Simulation summary

Calculations on tetragonal Sb2AlAs3 (space group I-4m2, No. 119) with DFT-PBEsol yield a volume per atom of 28.0 Å3/atom.
With PET-OMAD-S+D3(BJ) (machine-learned potential), we obtain for orthorhombic Hg4SeTe2S (space group Aem2, No. 39) a formation enthalpy of -0.10 eV per atom.
Calculations on rhombohedral ordered In0.75Ga0.25As (space group R3m, No. 160) with DFT-PBEsol yield a formation enthalpy of -0.21 eV per atom.
Calculations on trigonal WSiC2 (space group P3m1, No. 156) (under uniaxial strain of -1% in the [11-20] direction) with DFT-PBEsol yield a unit-cell parameter a of 3.092 Å, a length of lattice vector c of 16.68 Å, a density ρ of 8.566 g/cm³, an average nearest-neighbour interatomic distance of 1.930 Å, a distance from tungsten to the closest atom in its first coordination shell of 2.012 Å and a longest W bond length in the first coordination shell of 2.126 Å.
Calculations on ε-InSe (space group P-6m2) (-1.5% biaxial strain in the (0001) plane) with PBE+D3(BJ) yield a frequency of the lowest Γ-point optical mode (negative values denote imaginary frequencies) of 19.35 cm-1.
Calculations on cubic ReMgSr2O6 (space group Fm-3m, No. 225) with DFT-PBE yield a volume per atom of 12.6 Å3/atom. In experiments on ReMgSr2O6 (I4/mmm), the volume is 12.30 Å³/atom (diffraction).
With DFT-PBE, we obtain for orthorhombic tungsten(VI) oxide (space group Pbca, No. 61) a volume per atom of 14.3 Å3/atom. In the lab, WO3 (P21/c) shows a volume of 13.22 Å³/atom (diffraction).
With DFT (LDA), we obtain for orthorhombic Pt5Pd4Fe2Mn (space group Pmm2, No. 25) a net magnetic moment μ of 1.05 μB per atom.
With DFT-r2SCAN, we obtain for quartz (silica) (space group P3_221, No. 154) (at 3 GPa) (remark: doubtful) a directional harmonic mean hole mass ⟨1/m_h*⟩⁻¹ of 3.149 m_e.
Calculations on Hf2Nb3N5 (space group R-3m) with PW91 (remark: doubtful) yield a DOS near E_F (about ±0.2 eV) of 0.395 states/eV per atom.
Calculations on orthorhombic Si2GeO6 (space group C222, No. 21) with DFT-r2SCAN yield a volume per atom of 14.5 Å3/atom.
Calculations on zinc-blende aluminum arsenide (space group F-43m, No. 216) (biaxially strained by -1.5% in the (001) plane) with DFT-r2SCAN yield a strain-induced change in total energy of 3.946 meV per atom and an average in-plane stress (σ_xx + σ_yy)/2 (tensile > 0) of -1.878 GPa.